formula, symmetry, case, functional, remark, result, experiment
CaSnN2, "I-42d, tetragonal", "neutral native calcium interstitial, 32-atom cell, from the pure elements", r2SCAN+SOC, doubtful: it includes the strain energy of another functional's geometry, E_f 2.30 eV, -
CaNiSiGe2, I4mm, "(100) surface, 8.4 Å film", r2SCAN meta-GGA, -, work function φ 4.19 eV, -
Lu2AlNbO7, "Cm, monoclinic", "neutral lutetium-site vacancy, 33-atom cell, from the pure elements", MACE-MPA-0 (machine-learned potential), -, E_f 12.38 eV, -
tolbachite (CuCl2), C2/m, "sheet, 3 layers", r2SCAN+D3(BJ), -, IP 7.09 eV, -
PoSbBr, "P3m1, trigonal", "2D sheet, 1 layer", TPSS, doubtful: it includes the strain energy of another functional's geometry, enthalpy of formation -0.33 eV/atom, -
ordered Hf0.5Ti0.5Te2, "P2/m, monoclinic", "yttrium dopant on a hafnium site, 1 in 4", r2SCAN+SOC, -, DOS within ~0.4 eV of E_F 0.294 states/eV per atom, -
ordered Mg0.5Cd0.5S, "Cm, monoclinic", -, MACE-MPA-0+D3(BJ) (machine-learned potential), -, volume per atom 23.7 Å3/atom, -
PtSSe, -, 2D sheet, DFT (PBEsol), -, EA 4.46 eV, -
chalcopyrite MgSiAs2, -, -, HSE06 hybrid DFT, -, calculated largest eigenvalue gap in the neighborhood of the Fermi level 1.857 eV; calculated HOMO-LUMO energy gap ΔE_HL 1.857 eV, band gap = 1.83 eV
A15 V3Ir, "Pm-3n, cubic", "tin dopant on an iridium site, 1 in 8", r2SCAN+SOC, -, DOS within ~0.4 eV of E_F 0.815 states/eV per atom, -
Ti6NiBi2, P31m, "neutral Ti vacancy (13-fold site), 27-atom cell", HSE06 hybrid DFT, -, DOS within ~0.4 eV of E_F 0.704 states/eV per atom, -
HfSe, P63/mmc, "neutral Se vacancy, 36-atom cell, Se-rich", DFT (PBEsol), -, E_f 4.00 eV, -
Nb4AlC2, "Cmcm, orthorhombic", "tin dopant on an aluminum site, 1 in 4", optB88-vdW, -, DOS within ~0.4 eV of E_F 0.453 states/eV per atom, -
ordered Ga0.75Al0.25N, "Fmm2, orthorhombic", "neutral antisite aluminum on the gallium sublattice (site 1 of 3), 32-atom cell", r2SCAN meta-GGA, -, calculated largest eigenvalue gap in the neighborhood of the Fermi level 2.890 eV; calculated HOMO-LUMO energy gap ΔE_HL 2.890 eV, "Ga0.75Al0.25N (alloy): optical gap = 4.2 eV (film, nanostructure, 10 K, approximate absorption edge, waveguide layer in GaN quantum dot heterostructure, photoluminescence excitation)"
Y2Ni2Ga, "Immm, orthorhombic", "(0 1 0) surface, 13.2 Å film", r2SCAN meta-GGA, -, work function φ 3.74 eV, -
Zr2Al3, P4/m, "(110) surface, 9.4 Å film", r2SCAN meta-GGA, -, surface formation energy 2.22 J/m2, -
In5AlAs6, "C2, monoclinic", "neutral indium-site vacancy (site 1 of 5), 36-atom cell, from the pure elements", DFT (PBEsol), -, E_f 3.28 eV, -
InGa3TeSe3, "P1, triclinic", "neutral antisite selenium on the tellurium sublattice (site 1 of 2), 32-atom cell", DFT-LDA, -, calculated largest eigenvalue gap in the neighborhood of the Fermi level 0.339 eV; calculated HOMO-LUMO energy gap ΔE_HL 0.339 eV, -
HgFeC4N4S4, "I-4, tetragonal", "boron dopant on a carbon site, 25% B", BLYP+U, -, net spin magnetisation per cell 5 μ_B; highest spin moment of any atom 4.064 μ_B, -
Cd7ZnSeTe7, "R3m, rhombohedral", "neutral cadmium-site vacancy (site 3 of 7), 48-atom cell, from the pure elements", r2SCAN meta-GGA, -, E_f 2.84 eV, -
chalcopyrite AgGaSe2, -, "bromine dopant on a selenium site, 1 in 16", r2SCAN meta-GGA, -, "length of lattice vector a 6.026 Å; unit-cell edge length c 11.19 Å; ⟨d_NN⟩ (dopant site, 4-fold coordination) 2.793 Å; ΔV_atom/V_atom 2.107 %", -
BeHfSi, "P6_3/mmc, hexagonal", "(11-20) surface, 3.7 Å film", LAK, -, work function φ 4.37 eV, -
ZnMoO4, C2/c, -, r2SCAN meta-GGA, -, calculated band gap E_g 2.97 eV, "ZnMoO4 (wolframite, P2/c): band gap = 3.22 eV"
NbFe, "Pm-3m, cubic", -, r2SCAN meta-GGA, -, DOS within ~0.4 eV of E_F 0.870 states/eV per atom; spin polarization ratio near the Fermi energy 37.66 %; highest spin moment of any atom 1.852 μ_B, -
MnCu2Al Heusler alloy, Fm-3m, "(110) surface, 6.2 Å film", HSE06 hybrid DFT, doubtful: it includes the strain energy of another functional's geometry, surface formation energy 1.38 J/m2, -
TaAl2, "Pnma, orthorhombic", "neutral oxygen in an interstitial position, 24-atom cell, Ta-rich", DFT (PBEsol), -, E_f -2.23 eV, -
Ag3Cu4, Cm, "(010) surface, 4.1 Å film", HSE06 hybrid DFT, -, DOS within ~0.2 eV of E_F 0.257 states/eV per atom, -
Zr2NbCo4Ge4, "Imm2, orthorhombic", -, HISS, -, calculated band gap E_g 0.00 eV, -
SrMg2Zn2, "I4/mmm, tetragonal", "neutral nitrogen in an interstitial position, 25-atom cell", rMS-RPBEl, -, DOS within ~0.4 eV of E_F 0.549 states/eV per atom, -
CaMnF6, "C2/m, monoclinic", "(0 1 0) surface, 8.6 Å film", r2SCAN meta-GGA, -, EA 6.26 eV, -
Ba3LaO4, "C2/m, monoclinic", "(0 1 0) surface, 5.7 Å film", vdW-DF-cx, -, work function φ 0.62 eV, -
Zn3S2Te, "P3m1, trigonal", "(11-20) surface, 7.9 Å film", optB88-vdW, -, EA 3.62 eV, -